First-principles data

crystal & symmetry & system & method & computed direct band gap [eV] & measured \\
\hline
SrCaHf2O6 & I-42m & - & HSE06@PBE & 6.049 & - \\
Sr2PbTi3O9 & No. 123 & +0.5% biaxial strain in the (001) plane & PBE & 2.141 & - \\
NaCl-type silver chloride & - & +1.6% biaxial strain in the (111) plane & B3LYP & 4.849 & unstrained AgCl (Fm-3m): smallest direct gap 5.1 eV (roughly, at an unstated temperature, from the absorption edge) \\
Bi2Te2Se & No. 166 & -1% biaxial strain in the (0001) plane & PBE0@PBE & 0.832 & unstrained Bi2Te2Se (kawazulite, rhombohedral tetradymite-type, R-3m): band gap 0.3 eV (single crystal, 295 K, infrared reflectance with Kramers-Kronig analysis) \\
ordered In0.25Sc0.5Ga0.25N & No. 119 & +3% shear strain between [100] and [001] & PBE & 1.592 & - \\
BeHg2ZnTe4 & No. 25 & - & PBEsol & 0.390 & - \\
BiSbSe3 & C2 & - & HSE06 & 1.246 & - \\
MgLaAlO4 & No. 107 & - & PBE & 2.632 & - \\
arsenic & - & ultrathin sheet & HSE06 & 1.512 & - \\
CdGe2I6 & No. 164 & +3% biaxial strain in the (0001) plane & LDA & 1.784 & - \\
ordered Cs0.5Li0.5TaO3 & No. 123 & - & HSE06@PBE & 3.780 & - \\
HfGe2TiO8 & C2/m & +2% biaxial strain in the (010) plane & GLLB-SC & 3.479 & - \\